- LiBaAs (P-6m2): r2SCAN and r2SCAN+rVV10 highest linear electro-optical (Pockels) coefficient 5.79 pm/V, (n³r)_max 115 pm/V, maximum n³r/ε with ε along the applied field 8.41 pm/V
- Ba₄ZrN₄ (P-1): r2SCAN meta-GGA F_vib including zero-point energy at 50 K 39 meV per atom, F_vib including zero-point energy at 100 K 34 meV per atom, F_vib including zero-point energy at 200 K 14 meV per atom, F_vib including zero-point energy at 298 K -16 meV per atom, F_vib including zero-point energy at 600 K -148 meV per atom, F_vib including zero-point energy at 1000 K -382 meV per atom
- Ba₂HI₂F (P-4m2): r2SCAN+rVV10 avg. on-site spring constant k of Ba 77 N/m, avg. on-site spring constant k of H 36 N/m, avg. on-site spring constant k of I 44 N/m, avg. on-site spring constant k of F 51 N/m
- CaTa₄O₁₁ (P6₃22): r2SCAN meta-GGA powder d_eff 0.00 pm/V, largest nonlinear optical coefficient d with fundamental and second harmonic polarised in the same direction 0.00 pm/V
- ScV(PO₄)₂ (C2/m), at 600 K: r2SCAN+U κL ∥ a (within one 100 nm grain) 3.8 W/m·K, phonon thermal conductivity in the b direction inside one 100 nm grain 6.1 W/m·K, grain-interior phonon thermal conductivity parallel to c at 100 nm grain size 4.5 W/m·K
- BaPd(IO₃)₄ (P1), n-type carriers: HSE06 + SOC Seebeck coefficient at room temperature and a carrier concentration of 1e+18 cm⁻³ -663 uV/K, Seebeck coefficient at room temperature and a carrier concentration of 1e+19 cm⁻³ -465 uV/K, Seebeck coefficient at room temperature and a carrier concentration of 1e+20 cm⁻³ -272 uV/K, Seebeck coefficient at room temperature and a carrier concentration of 1e+21 cm⁻³ -108 uV/K
- Sn₃TeSeS (P2₁/m), hole-type charge carriers: HSE06 + SOC highest power factor normalised by the relaxation time at room temperature 8.0 ×10¹⁰ W/(m K² s), highest power factor normalised by the relaxation time at 600 K 18 ×10¹⁰ W/(m K² s), highest power factor normalised by the relaxation time at 900 K 28 ×10¹⁰ W/(m K² s)
- scheelite-type HfSiO₄, at 300 K: r2SCAN meta-GGA lattice thermal conductivity 16 W/m·K, lattice thermal conductivity κl in the absence of isotopic disorder 16 W/m·K, lattice thermal conductivity at a grain size of 100 nm 8.4 W/m·K, lattice heat diffusivity 5.5 mm²/s, CV 2.81 MJ/(m³ K), heat-capacity-weighted mean anharmonic linewidth relative to frequency (%) 0.89 [measured: HfSiO4 (I41/amd): thermal conductivity = 11 W/(m K) (polycrystal, 295 K)]
- Cu2NiMn3O8 (R-3m): r2SCAN+U ΔEf -1.54 eV atom⁻¹
- Nd2Te3 (Pnma): r2SCAN+rVV10 (remark: without LO-TO splitting) highest Γ-point phonon frequency 160 cm⁻¹
- Ca₂ZnAsP (Cmc2₁): r2SCAN meta-GGA rms atomic displacement of calcium per Cartesian direction at 0 K 0.052 Å, rms atomic displacement of zinc per Cartesian direction at 0 K 0.048 Å, rms atomic displacement of arsenic per Cartesian direction at 0 K 0.042 Å, rms atomic displacement of phosphorus per Cartesian direction at 0 K 0.052 Å
- Ni3O4 (Cmmm): r2SCAN+U Ni a-axis RMS displacement at 298 K 0.061 Å, b-axis RMS displacement of Ni at 298 K 0.061 Å, √⟨u_c²⟩ of Ni at 298 K 0.055 Å, O a-axis RMS displacement at 298 K 0.068 Å, b-axis RMS displacement of O at 298 K 0.065 Å, √⟨u_c²⟩ of O at 298 K 0.064 Å
- BiNb3(PO4)6 (R3): r2SCAN meta-GGA hole Fröhlich coupling constant 11.4, averaged LO-phonon energy ELO 85 meV
- BiInTa₂O₈ (P-1): r2SCAN meta-GGA avg. on-site spring constant k of Bi 179 N/m, avg. on-site spring constant k of In 242 N/m, avg. on-site spring constant k of Ta 485 N/m, avg. on-site spring constant k of O 209 N/m
- BaTiTeO6 (P312): r2SCAN meta-GGA highest longitudinal piezoelectric constant e 0.08 C/m2, effective d33 along the optimum direction 0.8 pC/N, largest piezoelectric shear constant d 1.7 pC/N, magnitude of dh 0.0 pC/N, longitudinal g_max 6.5 mV m/N, maximum k_t² 0.0 %
- Lu4Zr3O12 (P-1), at 300 K: r2SCAN meta-GGA frequency at which the normalised accumulated lattice thermal conductivity reaches 50% 53 cm⁻¹, frequency at which the normalised accumulated lattice thermal conductivity reaches 90% 157 cm⁻¹